1. triclinic C18H12IN3O3 [P-1]: r²SCAN+D3(BJ) ΔHf -0.1 eV atom⁻¹
2. tetragonal Zn2GeSiN4 [I-42m]: SCAN mean atomic volume 11 Å³/atom
3. orthorhombic BaYLiSe3 [Cmcm]: DFT-HSE06 calculated band gap Eg 2.3 eV
4. Fe4Co2PtNi3 [Amm2], at 9 GPa: DFT-PBEsol average DOS within approximately ±0.2 eV of the Fermi level 0.828 states/eV per atom, spin polarization P close to the Fermi level -27.90 %, maximum site-projected spin moment 2.618 μ_B
5. triclinic C17H15NO4 [P1], -2% biaxial strain in the (001) plane: rVV10 mean atomic volume 9 Å³/atom; vs experimental value: unstrained C17H15NO4 (P1): volume = 10.02 Å³/atom (293 K, diffraction)
6. CoAg6Al [P4/mmm]: DFT-PBEsol mean atomic volume 16 Å³/atom
7. monoclinic lead(II) sulfite [P2_1/m], +1.2% shear strain between [010] and [100]: HSE06@PBE calculated band gap Eg 4.4 eV
8. LaTaN2O [Fmmm], -0.75% biaxial strain in the (001) plane: DFT-HSE06 calculated minimum direct band gap 1.676 eV, strain-induced change in total energy 2.197 meV per atom, mean in-plane stress σ∥ (positive = tensile) -3.424 GPa; vs experimental value: unstrained LaTaN2O (alloy, Imma): band gap = 2.0 eV (optical measurement)
9. cubic NiMgAs [F-43m], on the lattice of NiZnAs: mBEEF net magnetization 0.0 μB/atom
10. C14H8Se2 [Pbca], at 4 GPa: HSE06+D3 longest Se bond length in the first coordination shell 1.870 Å, ΔV/V -19.46 %
11. PtZn2Cu4 [R3m]: PET-OMat-S (machine-learned potential) Hill-averaged shear modulus GH 37.87 GPa, E_Hill 103.4 GPa, elastic modulus C11 194.2 GPa, elastic modulus C12 101.0 GPa, elastic modulus C13 93.14 GPa, elastic modulus C33 191.6 GPa
12. InTlF6 [P3]: SCAN+rVV10 (remark: doubtful: it includes the strain energy of another functional's geometry) energy difference ΔE with respect to the R-3 ordered configuration 0.048 meV per atom
13. rhombohedral As2S2Se [R-3m], +0.75% biaxial strain in the (0001) plane: DFT (LDA) mh* (harmonic average over directions) 0.559 mₑ
14. hexagonal SiSn [P6_3mc]: PET-OMAD-S (machine-learned potential) lowest optical phonon frequency at Γ (imaginary shown as negative) 46.66 cm⁻¹
15. monoclinic V2W2Mo3 [C2/m]: DFT-PBEsol average DOS within approximately ±0.2 eV of the Fermi level 0.502 states/eV per atom
16. Ti4RuFe3 [I4/mmm], at 8 GPa: MACE-MPA-0 (machine-learned potential) mean atomic volume 13 Å³/atom
17. monoclinic C13H9BrN2O2S [P2_1/c]: HSE06+D3 (remark: doubtful) mh* (harmonic average over directions) 4.610 mₑ
18. cubic TiRuRhIn [F-43m]: WC average DOS within approximately ±0.2 eV of the Fermi level 0.157 states/eV per atom, Fermi velocity averaged over the Fermi surface 3.344 10⁵ m/s
19. trigonal SrGe2Te3 [P-3m1]: PET-OMat-S (machine-learned potential) lowest optical phonon frequency at Γ (imaginary shown as negative) -56.19 cm⁻¹
20. monoclinic AgAlSeSO8 [Cm]: DFT-HSE06 mean atomic volume 13 Å³/atom
21. Ni2RhAl3 [P3m1]: r²SCAN+rVV10 ΔHf -0.3 eV atom⁻¹
22. monoclinic Ga3Al2N3As2 [Cm]: DFT-HSE06 calculated minimum direct band gap 0.283 eV
23. Ba4YSbO8 [Cmmm]: DFT-r2SCAN effective mass of electrons 0.55 mₑ
24. InGaNAs [Pmm2]: DFT-r2SCAN average DOS within approximately ±0.4 eV of the Fermi level 0.057 states/eV per atom
25. cubic W3Ir [Pm-3n]: LAK ΔHf 0.0 eV atom⁻¹
26. orthorhombic ZrFeH [Pmma]: rVV10 net magnetization 0.3 μB/atom
27. monoclinic Hf2PtGe [P2_1/m], +1% biaxial strain in the (001) plane: DFT-HSE06 mean atomic volume 19 Å³/atom
28. cubic TaMo15 [Pm-3m]: PET-OMAD-S (machine-learned potential) (remark: without LO-TO splitting) highest Γ-point phonon frequency 258 cm⁻¹
29. Cu2GeTe3 [Imm2], +0.5% uniaxial strain along [001]: DFT-r2SCAN cell parameter a 4.278 Å, b 12.63 Å, lattice parameter c 5.961 Å, calculated density 6.007 g/cm^3, mean NN distance 2.567 Å, d_min(Ge–first shell) 2.616 Å; vs experimental value: Cu2GeTe3 (Imm2): a = 4.212 Å (X-ray powder diffraction, on the paper's own axes); unstrained Cu2GeTe3 (diamond type): density = 6.14 g/cm³
30. orthorhombic LaRu2CP [Cmcm]: SevenNet-0 (machine-learned potential) mean atomic volume 16 Å³/atom
31. tetragonal NdPd2Sn2 [I4/mmm], -3% uniaxial strain along [100]: DFT-r2SCAN (remark: doubtful: the cells may be in different spin or electronic states, so their differences needn't come from the stated change) net magnetization 0.7 μB/atom
32. orthorhombic K2In2O2TeS [Pmm2]: SevenNet-0 (machine-learned potential) bulk modulus B 31 GPa